* In4S3 (space group #166): hybrid DFT (HSE06) V/N 24.2 A^3/atom
* B4MoV (space group #71): PET-OMat-S (machine-learned potential) V/N 8.4 A^3/atom
* CaMgGa3 (space group I-4m2): DFT-LDA V/N 19.7 A^3/atom
* FO3SeY (space group #11): DFT (r2SCAN) V/N 16.7 A^3/atom
* MgPtSc (space group #63), -4.5% biaxial strain in the (001) plane: DFT (r2SCAN) V/N 17.9 A^3/atom
* CaZnN (space group P42/mmc): SevenNet-l3i5 (machine-learned potential) V/N 16.3 A^3/atom
* titanium(III) oxide (Ti2O3) (space group #12): hybrid DFT (HSE06) (remark: doubtful: it relaxed to a cell whose proportions differ from the given one's by over 8%) V/N 10.7 A^3/atom [experiment: Ti2O3 (R-3c): volume 10.44 Å³/atom (diffraction)]
* Bi2Cs2SrZn (space group #115): SevenNet-l3i5 (machine-learned potential) V/N 43.8 A^3/atom
* hexagonal beryllium nitride, +2.4% biaxial strain in the (0001) plane: TM V/N 7.0 A^3/atom [experiment: unstrained Be3N2 (Ia-3): volume 6.75 Å³/atom (diffraction)]
* Au2MoTi5 (space group #115): hybrid DFT (HSE06) V/N 16.1 A^3/atom
* NaRhSe2 (space group #166): PET-OMAD-S (machine-learned potential) V/N 19.9 A^3/atom
* sulfur (S) (space group #67): rVV10 (remark: doubtful: it relaxed to a cell whose proportions differ from the given one's by over 8%) V/N 24.4 A^3/atom [experiment: S (Fddd): volume 25.76 Å³/atom (298 K, diffraction)]
* BaFGeSc (space group #129), +1% biaxial strain in the (110) plane: DFT (r2SCAN) V/N 25.7 A^3/atom
* VPdS2 (space group P-6m2): hybrid DFT (HSE06) V/N 15.5 A^3/atom
* Nb2Ga (space group P-62m): DFT (PBEsol) V/N 16.9 A^3/atom
* AsCdGeP (space group #24): DFT (r2SCAN) V/N 23.8 A^3/atom
* IrPtSn4 (space group #123): r2SCAN+SOC V/N 21.9 A^3/atom
* germanium carbide (GeC) (space group #187): DFT-LDA V/N 11.9 A^3/atom
* AlAs3Ga3N (space group #6), +0.5% biaxial strain in the (001) plane: optB86b-vdW V/N 19.6 A^3/atom
* zinc-blende ZnS, -2% uniaxial strain along [001]: SCAN+rVV10 V/N 19.1 A^3/atom [experiment: unstrained ZnS (F-43m): volume 19.84 Å³/atom (diffraction)]
* S7SeTi2W2 (space group #156): rVV10 V/N 19.5 A^3/atom
* Fr2Ga2OSb2 (space group #12): PET-MAD-S 1.6 (machine-learned potential) V/N 32.2 A^3/atom
* β-zirconium nitride bromide: CHGNet 0.3.0+D3(BJ) (machine-learned potential) V/N 18.8 A^3/atom [experiment: ZrNBr (Pmmn): volume 21.37 Å³/atom (diffraction)]
* MoS3TaTe (space group #156): DFT-LDA V/N 19.0 A^3/atom